First-principles data

[PBEsol] SnPbS2 (space group P4/nmm), on the lattice of SnPbSe2: mean nearest-neighbour distance = 2.721 Å, mean distance d_avg of the 6 nearest atoms from the S site = 3.011 Å
[PBEsol] In2AlP3 (space group P3m1), +1% biaxial strain in the (11-20) plane: computed bandgap energy = 0.81 eV
[r2SCAN] 8H-zinc monosulfide, +2% [0001] uniaxial strain: computed direct band gap = 2.621 eV; vs measured: unstrained ZnS (8H, P63mc): band gap = 3.83 eV
[PBEsol] V2HfTa2C5 (space group Immm), -1.6% biaxial strain in the (010) plane: energy relative to the unstrained structure = 14.34 meV atom⁻¹, average in-plane stress (tensile positive) = -13.61 GPa
[PBEsol] CaH2O2, sheet, +3% biaxial strain in its plane (remark: without LO-TO splitting): highest optical phonon frequency at Γ = 3768 1/cm
[SevenNet-l3i5 (machine-learned potential)] tetragonal In3PAs2 (space group I-4m2), under biaxial strain of +3% in the (001) plane, other dimensions fixed: lowest ω_opt(Γ) (< 0 if imaginary) = 59.10 1/cm
[PBEsol] argutite (germanium(IV) oxide), (001) biaxial strain, ε = -1.2% (remark: without LO-TO splitting): highest optical phonon frequency at Γ = 840 1/cm; vs measured: unstrained GeO2 (rutile-type, P42/mnm): highest zone-centre phonon = 873 cm⁻¹ (300 K, micro-Raman spectroscopy)
[PBEsol] In2PBr, atomically thin sheet: computed direct band gap = 0.930 eV